At the r²SCAN level, Na11Hg2Cd2 (space group #164) shows a formation energy of -0.09 eV per atom.

According to r²SCAN, AgGaAl6 (space group #187) has a magnetic moment of 0.00 μB/atom.

At the r2SCAN+rVV10 level, BaTlH3 (space group #221) shows a magnetic moment of 0.00 μB/atom.

At the r²SCAN level, Y2In (space group #194) (wavelength: 633, thickness: 10) shows a plasma energy (minimum over polarisation directions) of 2.34 eV, a reflectance R at λ = 633 nm of 49 %, a localised surface plasmon Q factor (−ε1/ε2) for 633 nm light of 0.00, a CIE 1976 lightness (L*) of 73, a CIELAB a* of 3 and a b* component in CIE L*a*b* color space of 4.

At the r²SCAN level, GaSI (space group #29) shows an electron effective mass m* of 0.63 mₑ.

According to Boltzmann equation in PET-MAD, on a structure that the potential relaxed and DFT didn't, CaHg2S2Br2 (space group #24) (temperature: 300) has an average lattice thermal conductivity at 300 K from the Boltzmann transport equation with a machine-learned potential of 0.56 W/(m·K), a lattice contribution to the thermal conductivity at 300 K, maximum over all directions (Boltzmann transport, machine-learnt potential) of 0.83 W/(m·K), a lowest directional lattice thermal conductivity at 300 K from the Boltzmann transport equation with a machine-learning interatomic potential of 0.43 W/(m·K), a κL,max/κL,min at 300 K (MLIP, BTE) of 1.94, an isotropic average of κl at 300 K in the absence of isotopic disorder (MLFF-based Boltzmann transport calculation) of 0.57 W/(m·K) and a mean ratio of phonon linewidth to phonon frequency at 300 K from the Boltzmann equation with MLIP force constants of 2.6 %.

At the r2SCAN+rVV10 level, RbIO2F2 (space group Pca21) shows a formation energy of -1.59 eV per atom. Measurements on it find a formation enthalpy of -875.3 kJ/mol (298 K, solution calorimetry).

According to HSE06+D3, LiYSnBr6 (space group #149) has a formation energy of -1.58 eV per atom.

At the r2SCAN with spin-orbit coupling, by independent particles and with the shift to HSE06's gap, at long wavelengths level, NaCuS (space group P63/mmc) (gap: HSE06, wavelength: 589, thickness: 500) shows a long-wavelength refractive index (IPA + SOC) of 2.39 and a zero-frequency IPA birefringence including spin–orbit interaction of 0.446.

At the r2SCAN, quasi-harmonic to first order level, wurtzite beryllium oxide shows a direction-averaged linear expansion coefficient αL(300 K) computed with the r2SCAN functional of 4.7 ppm/K, a r2SCAN average linear TEC in the range 300–1000 K of 8.1 ppm/K and a Grüneisen γ (300 K, r²SCAN) of 1.00. In the lab, it shows a linear thermal expansion coefficient of 8 10⁻⁶/K (zincite (ZnO) type, 298 to 573 K) and a Grüneisen parameter of 1.27 (bromellite, 298 K).

At the r²SCAN level, glaserite-type tripotassium sodium diselenate shows an electronic dielectric constant of 2.47.

According to r²SCAN, CsGaO2 (space group Ima2) has a ρ of 5.46 g/cm³ and a cohesive energy of the solid of 4.28 eV per atom.

At the a switching path (energies and Berry phases in r2SCAN+rVV10) level, RbNa2Nb3O9 (space group P3c1) shows an intrinsic coercive electric field Ec of 3.5 MV/cm.

At the r2SCAN+rVV10 level, Zr2NbIn (space group P4/mmm) (remark: the magnetic order is undecided) shows a magnetic moment of 0.20 μB/atom.

At the DD-r2SCANH with spin-orbit coupling level, KI2O5F (space group #4) shows a calculated Eg of 5.84 eV.

At the r²SCAN level, PbPt2Se3 (space group #92) shows a calculated minimum direct energy gap of 1.20 eV.